First-principles data

| Formula | Space group | System | Functional | Remark | Result | expt. |
|---|---|---|---|---|---|---|
| WMo₂ | Cmme | on the lattice of NbMo2 | OFR2 | - | DOS within ~0.2 eV of EF 0.580 states/eV per atom | - |
| V₅RuGe₂ | P-4m2 | - | PET-OMAD-S (machine-learned potential) | - | wavenumber of the lowest-lying optical phonon at the Brillouin zone centre (negative if imaginary) 140.3 cm⁻¹ | - |
| ordered Ti₄Zn₀.₅Cd₀.₅ | Cmmm | - | PET-MAD-S 1.6 (machine-learned potential) | - | enthalpy of formation 0.0 eV/atom | - |
| rutile MoO₂ | P4₂/mnm | - | GGA-PBEsol | without LO-TO splitting | highest Γ-point phonon frequency 618 cm⁻¹ | MoO2 (monoclinic, P21/c): highest zone-centre phonon 740 cm⁻¹ (film, Raman spectroscopy) |